{"compound": "Mg₃Hg₂STe₄", "space_group": "No. 160", "method": "HISS", "calculated minimum direct energy gap [eV]": 1.476, "harmonic mean of the directional hole effective masses [m₀]": 0.275}
{"compound": "Ca2AuO2I", "space_group": "R-3m", "method": "TASK", "calculated minimum direct energy gap [eV]": 3.881}
{"compound": "KMg4PAs2", "space_group": "P4/mmm", "system": "at 4 GPa", "method": "GW (G0W0@r2SCAN)", "calculated minimum direct energy gap [eV]": 1.857}
{"compound": "BaSn₇P₁₀", "space_group": "No. 1", "method": "r2SCANh", "calculated minimum direct energy gap [eV]": 1.772}
{"compound": "CSe₂", "space_group": "No. 62", "method": "r2SCAN+rVV10", "calculated minimum direct energy gap [eV]": 2.807}
{"compound": "Pb₅STe₂Se₂", "space_group": "No. 44", "system": "+1% uniaxial strain along [010]", "method": "LAK", "calculated minimum direct energy gap [eV]": 0.953}
{"compound": "B₂O₃-I", "system": "started as P3121", "method": "PBE0", "calculated minimum direct energy gap [eV]": 9.469}
{"compound": "rhombohedral graphite (C)", "system": "-1% uniaxial strain along [0001]", "method": "rev-vdW-DF2", "remark": "doubtful: the gap is so narrow that the bands may be crossed or inverted", "calculated minimum direct energy gap [eV]": 0.030, "experimental value": "C (Fd-3m): smallest direct gap = 7.06 eV (extrapolated to 0 K, by spectroscopic ellipsometry, on type IIa diamond, or 7.14 eV by another analysis of the spectra)"}
{"compound": "c-HfO₂", "method": "r2SCAN-L", "calculated minimum direct energy gap [eV]": 4.043, "experimental value": "HfO2 (phase not stated): smallest direct gap = 5.9 eV"}
{"compound": "AlInPSb", "space_group": "No. 6", "method": "PBE0", "calculated minimum direct energy gap [eV]": 1.554}
{"compound": "HfSn₂TiS₈", "space_group": "No. 12", "method": "DFT-HSE06", "calculated minimum direct energy gap [eV]": 1.014}
{"compound": "C₂N₂", "space_group": "No. 61", "system": "at 1 GPa", "method": "RS-DDH", "calculated minimum direct energy gap [eV]": 8.010}
{"compound": "PbGeSi₃", "space_group": "No. 44", "system": "on the lattice of SnGeSi3", "method": "DFT-HSE06", "calculated minimum direct energy gap [eV]": 0.848}
{"compound": "Ga₄AlBN₆", "space_group": "No. 146", "method": "HLE17", "calculated minimum direct energy gap [eV]": 3.182}
{"compound": "Al₆NAs₅", "space_group": "No. 146", "method": "DFT-HSE06", "calculated minimum direct energy gap [eV]": 1.241, "G_VRH [GPa]": 49.20, "polycrystalline Young's modulus (Hill) [GPa]": 124.2, "c11 [GPa]": 159.8, "c12 [GPa]": 59.68, "c13 [GPa]": 40.80}
{"compound": "YGe₂TaO₈", "space_group": "No. 119", "system": "+1.5% uniaxial strain along [001]", "method": "DFT-PBEsol", "calculated minimum direct energy gap [eV]": 3.465}
{"compound": "Al₆C₃N₂", "space_group": "No. 166", "system": "+0.5% uniaxial strain along [1-100]", "method": "DFT-HSE06", "calculated minimum direct energy gap [eV]": 1.228}
{"compound": "ZrSiC₂", "space_group": "No. 156", "system": "+2% biaxial strain in the (0001) plane, other dimensions held", "method": "DFT-PBEsol", "calculated minimum direct energy gap [eV]": 0.540}
{"compound": "C₄H₁₀N₁₂O₈", "space_group": "No. 15", "system": "at 1.5 GPa", "method": "HSE06+D3(BJ)", "calculated minimum direct energy gap [eV]": 4.518, "harmonic mean of the directional hole effective masses [m₀]": 1.969}
{"compound": "C₁₄H₄S₁₂", "space_group": "No. 2", "system": "-1% biaxial strain in the (001) plane", "method": "r2SCAN+D3(BJ)", "calculated minimum direct energy gap [eV]": 1.207}
{"compound": "AgBC₄N₄", "space_group": "No. 215", "system": "+1.6% uniaxial strain along [001], other dimensions held", "method": "DFT-HSE06", "calculated minimum direct energy gap [eV]": 6.202, "strain energy per atom [meV atom⁻¹]": 0.315, "stress along the uniaxial loading direction (positive for tension) [GPa]": 0.542}
{"compound": "Li5NBr2", "space_group": "Immm", "system": "+3% biaxial strain in the (001) plane", "method": "DFT-PBEsol", "calculated minimum direct energy gap [eV]": 2.187}
{"compound": "Sn₃GeO₈", "space_group": "No. 71", "system": "-2.4% biaxial strain in the (001) plane", "method": "DFT-HSE06", "calculated minimum direct energy gap [eV]": 3.545, "median photon energy of the optical transitions [eV]": 12.22, "mean in-plane stress σ∥ (positive = tensile) [GPa]": -16.52}
{"compound": "SrAg₂C₂O₆", "space_group": "No. 147", "method": "DFT-r2SCAN", "calculated minimum direct energy gap [eV]": 3.384}